Simulation summary

Formula	Symmetry	Case	Method	Remark	Result	experiment
V2Mo2Ge3Si5	Amm2, No. 38	-	SCAN	-	DOS within ~0.4 eV of EF 0.346 states/eV per atom	-
Ta3NbO10	Pm, No. 6	+2% (001) biaxial strain	PBEsol	-	largest Ta–ligand distance in the first coordination shell 2.169 Å; strain perpendicular to the (001) plane -1.655 %	-
InGaAs2	R-3m	+0.8% biaxial strain in the (0001) plane	PBE	-	calculated Eg 0.00 eV	Ga0.5In0.5As (alloy, F-43m): band gap 0.72 eV (polycrystal, 300 K, direct, n = 5e16 to 2.5e18 cm-3, photoconductivity)
KSbO2	R-3m	-	RPBE	-	E_form -1.13 eV atom⁻¹	-
SnGe3O8	C2/m	+1% uniaxial strain along [001]	PET-OMat-S+D3(BJ) (machine-learned potential)	-	strain energy per atom 0.619 meV per atom; applied uniaxial stress (σ > 0 for tension) 1.892 GPa	-
Cd5ZnS5Se	P31m, No. 157	-	PBEsol	-	directionally averaged hole effective mass (harmonic mean) 0.317 m0; shear modulus (VRH average) 18.85 GPa; aggregate Young's modulus Y (VRH) 51.30 GPa; c11 87.13 GPa; c12 50.95 GPa	-
In4NP3	R3m, No. 160	uniaxial strain ∥ [1-100]: -2%	GFN1-xTB (tight binding)	-	atomic volume 24.2 Å3/atom	-
PtNiCu	P3m1, No. 156	-	EAM (force field)	-	c44 47.09 GPa; polycrystalline Poisson's ratio ν (Hill average) 0.359; vL (polycrystal) 4.032 km s⁻¹; transverse acoustic velocity vT in polycrystalline form 1.890 km s⁻¹; elastic Debye temperature θD 274.8 K	-
YGa3InN5	Imm2, No. 44	-	PBEsol	-	calculated Eg 0.74 eV	-
molybdic oxide	-	2D slab, +1.6% in-plane biaxial strain	PBE	-	average nearest-neighbor distance 1.769 Å; height difference Δz between the highest and lowest atoms 6.258 Å; shortest Mo–X distance (X in the first shell) 1.680 Å; largest Mo–ligand distance in the first coordination shell 2.259 Å	-
rocksalt germanium monosulfide	-	-	rev-vdW-DF2	-	density 4.390 g/cm3; average nearest-neighbor distance 2.705 Å; a-axis lattice constant 5.411 Å; shortest Ge–X distance (X any atom) 2.705 Å	GeS (amorphous): density 3.31 g/cm³ (freshly precipitated powder)
WAl2	Fm-3m, No. 225	using the TaAl2 cell parameters	r²SCAN	-	average nearest-neighbor distance 2.700 Å; mean bond length between the W site and its 8 nearest neighbours 2.700 Å	-
Ga2TeSe	P-3m1, No. 164	uniaxial strain ∥ [0001]: -3.6%	PBE+D3(BJ)	doubtful: the gap is so narrow that the bands may be crossed or inverted	calculated Eg 0.12 eV	GaTe0.5Se0.5 (alloy, monoclinic, C2/m): band gap 1.8 eV (nanostructure, photoluminescence)
wurtzite CuCl	P63mc	-	LDA	-	electron effective mass m* 0.18 m0	CuCl (F-43m): electron mass 0.5 m_e (quoted handbook value)
Bi2FeAlO6	R3, No. 146	+6.75% shear, axes [1-100] and [0001]	HSE06	-	highest spin moment of any atom 4.186 μ_B	-
PdSn	Pnma, No. 62	+2% (100) biaxial strain	r²SCAN	-	largest Pd–ligand distance in the first coordination shell 3.274 Å; strain perpendicular to the (100) plane -2.510 %	-
SnSi3	Pm, No. 6	-	PBEsol	without LO-TO splitting	highest Γ-point phonon frequency 487 cm⁻¹	-
Zn4SnSiO8	I-4, No. 82	-	LDA	-	electron effective mass m* 0.27 m0	-
rocksalt zirconium mononitride	Fm-3m, No. 225	-	r²SCAN	-	density 7.239 g/cm3; average nearest-neighbor distance 2.294 Å; a-axis lattice constant 4.588 Å; mean bond length between the Zr site and its 6 nearest neighbours 2.294 Å	density 7.35 g/cm³ (theoretical full density), a = 4.578 Å (fcc)
Mg4Te3Se	P-43m, No. 215	-	PBEsol	-	electron effective mass m* 0.19 m0	-
Cd6S3Se2Te	Cm, No. 8	uniaxial strain ∥ [100]: -1%	PET-OMat-S (machine-learned potential)	-	strain energy per atom 0.431 meV per atom; applied uniaxial stress (σ > 0 for tension) -0.464 GPa	-
CaRh2O4	Fd-3m, No. 227	uniaxial strain ∥ [111]: +1.5%	PBE	-	strain energy per atom 1.352 meV per atom; applied uniaxial stress (σ > 0 for tension) 2.317 GPa	-
NiRu	P4/mmm	on the lattice of NiFe	PBEsol	-	lowest zone-center optical phonon frequency (negative if imaginary) 228.2 cm⁻¹	-
Heusler Ni2MgIn	-	-	PBE	-	DOS within ~0.2 eV of EF 0.585 states/eV per atom; average electron speed at the Fermi level 5.844 10⁵ m/s; shear modulus (VRH average) 36.58 GPa; aggregate Young's modulus Y (VRH) 98.31 GPa; c11 120.2 GPa; c12 97.33 GPa	-